Simulation summary

Sn3PbS3Se (Cm) by DFT (r2SCAN) → atomic volume 26.4 Å3/atom
L11 PtCu, external pressure of 6 GPa by MEAM (force field) → atomic volume 13.4 Å3/atom
PtAuAg2 (P4mm) by MS0 → atomic volume 16.2 Å3/atom
MgHgZn2Te4 (I-4) by DFT-PBEsol → atomic volume 30.7 Å3/atom
CuAl5 (P4/mmm) by DFT (r2SCAN) → atomic volume 15.0 Å3/atom
Na2LiRhH6 (P-3m1) by DFT-PBEsol → atomic volume 11.4 Å3/atom
Mg6SiO8 (Fm-3m) by LDA+U → atomic volume 9.3 Å3/atom
NbRhPb (F-43m) by MS2 → atomic volume 20.0 Å3/atom
Mg2CuGaS4 (I-42m) by PET-OMAD-S (machine-learned potential) → atomic volume 20.3 Å3/atom
LiLa2AuO2Te2 (P-4m2) by r2SCAN+D3(BJ) → atomic volume 21.3 Å3/atom
Sc3SiTe2 (C2/m) by mBEEF → atomic volume 24.1 Å3/atom
BaMgAu2Zn2 (C2/m) by SOGGA → atomic volume 21.6 Å3/atom
Mo2Ru4IrAl (R-3m) by DFT-PBEsol → atomic volume 14.1 Å3/atom
TaZrCN (Pmm2) by DFT-PBEsol → atomic volume 11.4 Å3/atom
RbNaSc2S4 (P-6m2) by DFT (r2SCAN) → atomic volume 22.3 Å3/atom
Hf4CoP (I422) by DFT (r2SCAN) → atomic volume 17.6 Å3/atom
ZrTi2Ru3 (P4/mmm) by r2SCAN+SOC → atomic volume 15.4 Å3/atom
SnO2 (C2/m) by r2SCAN+rVV10+SOC → atomic volume 13.9 Å3/atom [measured: SnO2 (P42/mnm): volume = 11.92 Å³/atom (diffraction)]
NaCu2VSe4 (P-42m) by PET-MAD-S 1.6 (machine-learned potential) → atomic volume 27.4 Å3/atom
BaTi2O5 (Pmmn) by WC → atomic volume 14.6 Å3/atom [measured: BaTi2O5 (C2): volume = 12.70 Å³/atom (293 K, diffraction)]
CaAgSb (P63mc) by PET-OMAD-S (machine-learned potential) → atomic volume 24.0 Å3/atom [measured: CaAgSb (Pnma): volume = 24.75 Å³/atom (diffraction)]
SrCa3Cu2 (P4mm) by r2SCAN+SOC → atomic volume 30.1 Å3/atom
Pb3SnSeTe3 (P4/mmm) by HISS+SOC → atomic volume 32.2 Å3/atom
RuCu3 (Cmmm) by TPSS → atomic volume 12.2 Å3/atom
In5NP2As2 (R3m) by r2SCAN50 → atomic volume 23.7 Å3/atom
V3Mo3Ge2Si (P-62m) by HSE12s → atomic volume 14.1 Å3/atom
InAl2NAs2 (P3m1), +3% (0001) biaxial strain by vdW-DF3-opt2 → atomic volume 21.4 Å3/atom
RbAlS2 (C2/c) by PET-MAD-S 1.6 (machine-learned potential) → atomic volume 28.6 Å3/atom
Ti4PtPd (P4/mmm) by hybrid DFT (HSE06) → atomic volume 15.8 Å3/atom
CaAg2Sn3 (P6/mmm) by HSEsol → atomic volume 24.9 Å3/atom
full-Heusler TiFe2Sn by DFT (LDA) → atomic volume 12.9 Å3/atom [measured: volume = 14.01 Å³/atom (diffraction)]
BeHg3Te2S2 (Cmm2) by DFT-PBEsol → atomic volume 26.3 Å3/atom